Calculated properties

Zr7Mo (P4/mmm) was studied in PET-OMAD-S (machine-learned potential), where its atomic volume equals 20.8 Å³/atom. When PtS2 (P-3m1) at ambient pressure is measured, the volume is 18.26 Å³/atom (diffraction). PtS2 (R-3m) (at 2 GPa) was studied in DFT (LDA), where its atomic volume equals 20.1 Å³/atom.